Simulation summary

Formula, Symmetry, System, Theory, Remark, Enthalpy of formation [eV/atom], measured
Ru1 Sc1 Zr1, Pmmm, -, DFT (r2SCAN), -, -0.46, -
Al1 Co2 Mn1, P42/mmc, -, PET-OMat-S (machine-learned potential), -, -0.34, "Al1 Co2 Mn1 (alloy, Pm-3m): formation enthalpy = -110.4 kJ/mol (298 K, high-temperature direct synthesis calorimetry)"
Cu4 Pd1 Sr1, P-6m2, -, RPA@r²SCAN, -, -0.22, -
RuPd4PtSi3, Amm2, -, optB86b-vdW, doubtful: it includes the strain energy of another functional's geometry, -0.57, -
La2PdNiSb2, P-6m2, -, hybrid DFT (HSE06), -, -1.21, -
C8 Nb1 Si2 Ti4 W1, Pm, -, r²SCAN+rVV10, doubtful: it includes the strain energy of another functional's geometry, -0.14, -
Li4CoN2, Immm, -, DFT (r2SCAN), -, -0.39, -
B2 O6 Si1 Zn1, R-3, -, GAM, -, -1.95, -
Al4 Ga2 P3 Sb3, P-4m2, -, DFT-PBEsol, -, -0.25, -
C9H3Cl2NO2S, C2/c, -, DFT (LDA), doubtful: it includes the strain energy of another functional's geometry, -0.18, -
La2Co2Sn, R-3m, -, rev-vdW-DF2, doubtful: it includes the strain energy of another functional's geometry, -0.16, -
C6H6S6, P21/c, -, r²SCAN+SOC, doubtful: it includes the strain energy of another functional's geometry, 0.07, -
Al4 Co4 Ni1 Ru1, P4/mmm, -, DFT-PBEsol, -, -0.44, -
Au1 S2 Sr1, R-3m, -, DFT (LDA), doubtful: the cell's symmetry or starting geometry may have kept it from a lower structure, -0.84, -
In1 Ni9 Sn2, P4/mmm, -, MACE-MPA-0 (machine-learned potential), -, -0.14, -
Co3 Fe4 Mn1, Pmmm, -, DFT-PBEsol, doubtful, 0.01, -
Ag2Zn3Tl3, R32, -, r²SCAN+SOC, -, 0.20, -
Au1 Cd1 Ge2 Sr1, I-4m2, -, RPA@r²SCAN, -, -0.39, -
Pd2Al, I4/mcm, -, PET-MAD-S 1.6 (machine-learned potential), -, -0.69, -
MoFeGa, I4mm, -, DFT-PBEsol, doubtful, -0.12, -
Ba1 Hf1 Se3, P63/mmc, -, DFT (r2SCAN), -, -1.88, -
ordered In0.25Al0.75Se, P63mc, -, MACE-MPA-0+D3(BJ) (machine-learned potential), -, -0.61, -
Ir3 La1 Ni2, P6/mmm, -, LAK, doubtful: it includes the strain energy of another functional's geometry, -0.47, -
MnFe4Pt2Ni, P2/m, P2/m order, DFT-PBEsol, doubtful: it relaxed to a cell whose proportions differ from the given one's by over 8%, -0.05, -